Q: What does optB88-vdW give for orthorhombic Ti4Ba3SrO12 in Amm2 (remark: doubtful)?
A: The hole mass (harmonic mean over directions) is 1.176 m_e.

Task: estimate the GGA-PBEsol result for tetragonal Al5RhRu5Nb in I-4m2.
Answer: lowest optical phonon at the zone centre (negative if imaginary) 119.8 cm⁻¹

Task: estimate the LDA result for monoclinic C6H2I4 in P2_1/c (remark: doubtful).
Answer: hole mass (harmonic mean over directions) 1.408 m_e

Task: estimate the PET-OMat-S (machine-learned potential) result for rhombohedral CdCrO2 in R-3m.
Answer: shear modulus (Hill average) 39.72 GPa, Young's modulus (Hill average) 107.4 GPa, elastic constant C11 211.3 GPa, elastic constant C12 58.31 GPa, elastic constant C13 71.86 GPa and elastic constant C33 268.8 GPa

Task: estimate the PET-OMat-S (machine-learned potential) result for monoclinic FeCaPbN2 in C2/m.
Answer: bulk modulus 66 GPa

Task: estimate the r²SCAN result for gold (Au) (+1.5% equibiaxial strain in (111)).
Answer: lattice constant a 4.138 Å, density 18.49 g/cm³, mean distance to the nearest neighbour 2.889 Å, shortest distance from Au to its first shell of neighbours 2.889 Å, longest distance from Au to its first shell of neighbours 2.961 Å and strain normal to the (111) plane -2.242 %
As measured, unstrained Au (Fm-3m) has a density of 19.3 g/cm³ (pure). As measured, unstrained Au (fcc, Fm-3m) has a = 4.08 Å.

Q: What does SevenNet-l3i5 (machine-learned potential) give for orthorhombic GaFeMn in Pnma (remark: without LO-TO splitting)?
A: The highest zone-center phonon frequency is 268 cm⁻¹.

Task: estimate the GGA-PBEsol result for weberite-type CrNiNa2F7 (-1.5% equibiaxial strain in (001)).
Answer: calculated band gap 1.10 eV